Relaxed structures from a DFT study of AlP (F-43m) with Cd on 3.12% of the Al sites (7.6×10²⁰ cm⁻³); periodic array of neutral dopants, at the undoped r2SCAN lattice

They can include metastable forms, forms that only their symmetry keeps from distorting, and reference structures, such as a clean host or a free molecule. Many lattices were held, and may come from another functional.

A doped cell (31 Al, 1 Cd and 32 P atoms), relaxed in r2SCAN on the undoped crystal's lattice:
64
Lattice="10.9567 0 0 0 10.9567 0 0 0 10.9567" pbc="T T T"
Cd 0 0 0
Al 5.478 0 0
Al 2.754 2.754 0.008
Al 0 5.478 0
Al 5.478 5.478 0
Al 8.203 8.203 0.008
P 6.85 1.369 1.369
P 4.123 4.123 1.375
P 9.588 4.107 1.369
P 1.369 6.85 1.369
P 6.834 6.834 1.375
P 4.107 9.588 1.369
P 1.454 1.454 1.454
P 9.503 9.503 1.454
Al 5.481 2.738 2.738
Al 2.738 5.481 2.738
Al 8.219 5.476 2.738
Al 5.476 8.219 2.738
Al 2.754 0.008 2.754
Al 0.008 2.754 2.754
Al 10.948 8.203 2.754
Al 8.203 10.948 2.754
P 4.123 1.375 4.123
P 9.588 1.369 4.107
P 1.375 4.123 4.123
P 6.848 4.109 4.109
P 4.109 6.848 4.109
P 9.581 6.834 4.123
P 1.369 9.588 4.107
P 6.834 9.581 4.123
Al 0 0 5.478
Al 5.478 0 5.478
Al 2.738 2.738 5.481
Al 8.219 2.738 5.476
Al 0 5.478 5.478
Al 5.478 5.478 5.478
Al 2.738 8.219 5.476
Al 8.219 8.219 5.481
P 1.369 1.369 6.85
P 6.834 1.375 6.834
P 4.109 4.109 6.848
P 9.581 4.123 6.834
P 1.375 6.834 6.834
P 6.848 6.848 6.848
P 4.123 9.581 6.834
P 9.588 9.588 6.85
Al 8.203 0.008 8.203
Al 5.476 2.738 8.219
Al 10.948 2.754 8.203
Al 2.738 5.476 8.219
Al 8.219 5.481 8.219
Al 0.008 8.203 8.203
Al 5.481 8.219 8.219
Al 2.754 10.948 8.203
P 9.503 1.454 9.503
P 1.454 9.503 9.503
P 4.107 1.369 9.588
P 1.369 4.107 9.588
P 6.834 4.123 9.581
P 4.123 6.834 9.581
P 9.588 6.85 9.588
P 6.85 9.588 9.588
Al 8.203 2.754 10.948
Al 2.754 8.203 10.948
